DFT results

Within r2SCAN, Ti2TaMo3 [No. 156] is found to have a density ρ of 9.645 g/cm3, an avg. NN distance r_NN of 2.719 angstrom, an a of 4.477 angstrom, a lattice parameter c of 5.599 angstrom and a mean distance between the Mo site and its first-shell neighbors of 2.835 angstrom.
MgCa4O5 [I4/m] was studied in PBEsol, where its bulk modulus B equals 120 GPa.
WCo [No. 51] was studied in r2SCAN, where its density ρ equals 15.73 g/cm3, its avg. NN distance r_NN equals 2.574 angstrom, its a equals 4.263 angstrom, its b-axis lattice constant equals 2.641 angstrom, its lattice parameter c equals 4.552 angstrom and its average W-site bond length (12 nearest neighbors) equals 2.635 angstrom.
Within WC, CaPb2SnTe4 [No. 10] (-1.2% uniaxial strain along [001]) is found to have a volume per atom of 32 Å³ per atom.
Within r2SCAN, HfZrRh2Sb2 [No. 160] is found to have a volume per atom of 21 Å³ per atom.
BiSbTe3 [No. 12] was studied in HISS (remark: doubtful: it includes the strain energy of another functional's geometry), where its enthalpy of mixing ΔH_mix from the P-3m1 end members Sb2Te3 and Bi2Te3 equals 1.109 meV atom⁻¹.
Pd2AgGa [No. 139] was studied in r2SCAN-L, where its density of states N(E) averaged over approximately E_F ± 0.2 eV equals 0.256 states/eV per atom and its average Fermi velocity equals 9.838 10⁵ m/s.
Tl2HSeBr [No. 11] was studied in LDA, where its theoretical minimum direct band gap equals 1.455 eV.
Within PBEsol, MgCu2SiS4 [No. 121] (+2.25% biaxial strain in the (001) plane) is found to have a strain energy per atom of 5.354 meV atom⁻¹ and a mean in-plane stress σ_∥ (positive = tensile) of 2.068 GPa.
Within r2SCAN-L, LaZnPO [No. 166] (on the lattice of YZnPO) is found to have a theoretical bandgap of 1.5 eV. As measured, unstrained LaZnPO (phase not stated) has an optical gap of 1.7 eV (direct allowed; weak absorption tail below 3 eV, assigned with bulk data and calculations, optical absorption).
LuOsSi3 [No. 107] was studied in MACE-MPA-0 (machine-learned potential), where its formation energy from the elements equals -0.5 eV atom⁻¹.
Within HSE06, LiFeF6 [R-3] (remark: doubtful: two programs disagree under PBEsol) is found to have a largest single-site spin moment (m_max) of 2.596 μ_B.
Tl2NaInF6 [No. 87] was studied in LDA (remark: doubtful: it includes the strain energy of another functional's geometry), where its formation energy from the elements equals -2.4 eV atom⁻¹.
Within SevenNet-l3i5 (machine-learned potential), NaLi2F3 [No. 71] is found to have a bulk modulus B of 50 GPa.
Within HSE06, Ca3SnSe4 [No. 123] is found to have an a of 4.218 angstrom, a lattice parameter c of 11.97 angstrom, a density ρ of 4.325 g/cm3, an avg. NN distance r_NN of 2.978 angstrom, a distance from selenium to the closest atom in its first coordination shell of 2.970 angstrom and a longest Se–neighbour distance in the first coordination sphere of 3.018 angstrom.
Within MS2, BaSrCa2P2O [I4mm] is found to have an electron effective mass m* of 0.28 m₀.
Mn2RhGe [No. 123] was studied in PET-OMat-S (machine-learned potential), where its volume per atom equals 13 Å³ per atom.
Within PBEsol, AlInO2 [No. 107] (+2% uniaxial strain along [110], other dimensions held) is found to have a frequency of the lowest Γ-point optical mode (negative values denote imaginary frequencies) of 193.7 cm^-1, an ε_∞ (isotropic average) of 4.881 and a long-wavelength refractive index n_∞ averaged over polarisation directions of 2.209.
Within LDA, LiTcCl6 [No. 12] is found to have a density of states N(E) averaged over approximately E_F ± 0.2 eV of 1.191 states/eV per atom.
Within HSE06, trirutile-type NiTa2O6 is found to have a largest single-site spin moment (m_max) of 1.758 μ_B. In the lab, it shows an ordered moment of 1.93 μB (for Ni, at 2 K, by neutron diffraction, on a powder).
Within MACE-MPA-0 (machine-learned potential), Ag2AlBS4 [No. 82] is found to have a volume per atom of 19 Å³ per atom.
CaLa2HfO6 [No. 146] was studied in SevenNet-l3i5 (machine-learned potential), where its G_VRH equals 53.04 GPa, its Hill-averaged Young's modulus equals 136.0 GPa, its elastic stiffness constant C11 equals 218.6 GPa, its elastic stiffness constant C12 equals 104.9 GPa, its elastic stiffness constant C13 equals 59.11 GPa and its elastic stiffness constant C33 equals 118.3 GPa.
SrRuTeO6 [No. 149] (at 20 GPa) was studied in r2SCAN+SOC, where its theoretical bandgap equals 0.3 eV.
MgZrPdCu [No. 216] was studied in r2SCAN, where its electron-phonon resistivity at 300 K equals 33 uOhm cm.
PbSnZn2Te4 [No. 12] was studied in PET-MAD-S 1.6 (machine-learned potential), where its volume per atom equals 28 Å³ per atom.
gamma''-NbNi3 (+2% uniaxial strain along [001]) was studied in HSE06 (remark: without LO-TO splitting), where its ω_max(Γ) equals 255 cm^-1.
Within MACE-MPA-0 (machine-learned potential), MgCd2ZnTe4 [No. 160] is found to have a frequency of the lowest Γ-point optical mode (negative values denote imaginary frequencies) of 22.97 cm^-1.
Within mBEEF, YTi2Fe3 [P4/mmm] is found to have a formation energy from the elements of -0.1 eV atom⁻¹.
Within r2SCAN, MgZrRu4 [No. 216] is found to have a density of states N(E) averaged over approximately E_F ± 0.2 eV of 1.070 states/eV per atom.
Within r2SCAN, Ti4ZnCoN2 [No. 38] (-2.4% biaxial strain in the (010) plane) (remark: without LO-TO splitting) is found to have an ω_max(Γ) of 672 cm^-1.
TaFePtPd [No. 119] was studied in MS1, where its net magnetization equals 0.5 μ_B/atom.
Within PBEsol, CsKH2 [No. 160] (on the lattice of RbKH2) is found to have a total (electronic + ionic) dielectric constant of 7.